Simulation summary

MoNbSe₄ (R3m), under 4 GPa | rev-vdW-DF2 | cell volume per atom: 19.6 A^3/atom
InAuSr (Pnma), (001) plane strained biaxially by +2.25% | HSE06 | cell volume per atom: 27.0 A^3/atom
NbGaO₄ (C2/m), +1.5% uniaxial deformation along [100] | PET-OMat-S (machine-learned potential) | cell volume per atom: 13.1 A^3/atom; vs experiment: unstrained NbGaO4 (C2): volume = 12.59 Å³/atom (diffraction)
fcc Rn | LDA | cell volume per atom: 54.8 A^3/atom
YLiCs₂I₆ (Fm-3m) | PBEsol | cell volume per atom: 40.9 A^3/atom
In₄PAs₃ (Amm2) | r2SCAN | cell volume per atom: 27.8 A^3/atom
CdAg₂SiSTe₃ (Cm), ordered Cm structure with 50% unlike-atom pairs | PBEsol | cell volume per atom: 28.1 A^3/atom
WYAs₃ (P2₁/m) | MACE-MPA-0 (machine-learned potential) | cell volume per atom: 30.1 A^3/atom
SnPb₅Se₆ (P-3m1) | PBEsol | cell volume per atom: 28.1 A^3/atom
CuRb₂Cs₃SbAs (R3m) | r2SCAN | cell volume per atom: 39.7 A^3/atom
AuAgK₂Rb₂P₂ (Pm), (010) plane strained biaxially by -0.75% | MACE-MPA-0 (machine-learned potential) | cell volume per atom: 30.0 A^3/atom
Co8Ge (I4/mmm) | r2SCAN | cell volume per atom: 11.1 A^3/atom